Simulation summary

Task: estimate the HSE06@PBE result for AlPS4 [P-42c] (+1% biaxial strain in the (001) plane).
Answer: theoretical bandgap 3.52 eV

Task: estimate the WC result for ordered In₀.₂₅Al₀.₇₅P [R3m, rhombohedral] (-0.75% equibiaxial strain in (10-10)).
Answer: theoretical bandgap 0.98 eV

Task: estimate the DFT (PBEsol) result for ordered Al₀.₅Ga₀.₅P₀.₇₅As₀.₂₅ [Pm, monoclinic] (uniaxial strain ε = -1.6% along [100]).
Answer: theoretical bandgap 1.07 eV

Q: What does DFT (PBEsol) give for Al₂AsN [Cm, monoclinic] (+0.5% equibiaxial strain in (010))?
A: The theoretical bandgap is 0.00 eV.

Q: What does DFT (PBE) give for ordered Zr₀.₅Ti₀.₅O₂ [P2/c, monoclinic] (-2.4% equibiaxial strain in (001))?
A: The theoretical bandgap is 3.01 eV.
Measurements on unstrained Zr0.5Ti0.5O2 (alloy, Pbcn) find a band gap of 3.65 eV (diffuse reflectance at room temperature).

Task: estimate the hybrid DFT (HSE06) result for Sr₂TiSnS₆ [P-3m1, trigonal].
Answer: theoretical bandgap 1.07 eV

Q: What does DFT (PBEsol) give for a two-dimensional structure of TiMo₂Se₆ (same cell size and shape as TiMo₂S₆)?
A: The theoretical bandgap is 0.00 eV.

Q: What does DFT (PBEsol) give for Fe (elemental iron) [I4/mmm, tetragonal] (+6.75% shear deformation between [100] and [001])?
A: The theoretical bandgap is 0.00 eV.
As measured, unstrained Fe (Im-3m) has a band gap of 0 eV (a metal, no gap).

Q: What does DFT (r2SCAN) give for ScInO3 [R32] (+2% biaxial strain in the (0001) plane, other dimensions held)?
A: The theoretical bandgap is 3.20 eV.

Q: What does DFT-LDA give for GaBN₂ [R3m, rhombohedral] (pressure: 20 GPa)?
A: The theoretical bandgap is 2.73 eV.

Q: What does HSE06@PBE give for GeSi₂N₄ [P2₁/m, monoclinic] (pressure: 5 GPa)?
A: The theoretical bandgap is 5.45 eV.

Q: What does DFT (PBEsol) give for a sheet of HfTaSn2S8 (+0.75% biaxial strain in its plane)?
A: The theoretical bandgap is 0.00 eV.